Simulation summary

La₂ScAlO₆ [P4/mmm, No. 123], 2 + 2 superlattice by r2SCAN meta-GGA => volume 12.1 Å³/atom
cubic SrTiO₃ by rigid-ion Morse (force field) => volume 12.1 Å³/atom [expt.: volume 11.85 Å³/atom (diffraction)]
ordered SrSe₀.₅S₀.₅ [P4/mmm, No. 123], 1 + 1 superlattice by PET-MAD-S 1.6+D3(BJ) (machine-learned potential) => volume 28.7 Å³/atom
Ni₂MnFe [P-6m2, No. 187], 1 + 1 superlattice by SevenNet-l3i5 (machine-learned potential) => volume 10.8 Å³/atom
MgZnSi2O6 [P2/m], 2 + 2 superlattice by SevenNet-l3i5 (machine-learned potential) => volume 9.8 Å³/atom
IrPt [P-3m1, No. 164], 2 + 2 superlattice by DFT (PBE) => volume 15.1 Å³/atom
Mn₂CoNiSi₂ [P-3m1, No. 164], 2 + 2 superlattice by DFT (PBEsol) => volume 11.0 Å³/atom
CoPd₂Ni₂ [R3m, No. 160] by DFT (PBEsol) => volume 12.3 Å³/atom
rock-salt CdTe [Fm-3m, No. 225] by r2SCAN meta-GGA => volume 27.9 Å³/atom [expt.: CdTe (F-43m): volume 34.01 Å³/atom (diffraction)]
antifluorite Mg2Ge [Fm-3m] by r2SCAN meta-GGA => volume 21.4 Å³/atom
TiSnO4 [Cmmm], 1 + 1 superlattice by MACE-MPA-0 (machine-learned potential) => volume 11.6 Å³/atom
Ni4SbPAs2 [Pmm2], 1 + 1 superlattice by PET-OMat-S (machine-learned potential) => volume 14.8 Å³/atom
SnPb3Te4 [R3m] by GFN1-xTB (tight binding) => volume 28.7 Å³/atom
FePt₂Ni [P4/mmm, No. 123] by DFT (PBE) => volume 13.8 Å³/atom
vacancy-ordered double perovskite Cs₂SnCl₆ by PET-OMat-S (machine-learned potential) => volume 34.6 Å³/atom [expt.: volume 30.97 Å³/atom (diffraction)]
ordered PtGe₀.₅Si₀.₅ [Pmn2₁, No. 31] by DFT (PBE) => volume 16.1 Å³/atom
AlAg [Pmma, No. 51], 1 + 1 superlattice by DFT (PBEsol) => volume 16.2 Å³/atom [expt.: AlAg (R-3m): volume 17.18 Å³/atom (diffraction)]
MoWGe₂Si₂ [P4mm, No. 99], 2 + 2 superlattice by DFT (PBE) => volume 14.5 Å³/atom
ordered Sn₀.₂₅Ge₀.₇₅ [Pmn2₁, No. 31] by DFT (PBEsol) => volume 26.2 Å³/atom
CoCuP₄ [P-1, No. 2] by MACE-MPA-0 (machine-learned potential) => volume 14.5 Å³/atom
TiFeSn [F-43m, No. 216] by PET-OMat-S (machine-learned potential) => volume 18.1 Å³/atom [expt.: volume 21.14 Å³/atom (diffraction)]
HfMgZn₄ [Pmma, No. 51], 2 + 2 superlattice by DFT (PBE) => volume 16.6 Å³/atom
orthorhombic PdSi by DFT (PBEsol) => volume 14.6 Å³/atom [expt.: volume 14.65 Å³/atom (diffraction)]
rutile TiO2 [P42/mnm] by rigid-ion Morse (force field) => volume 10.5 Å³/atom [expt.: volume 10.41 Å³/atom (diffraction)]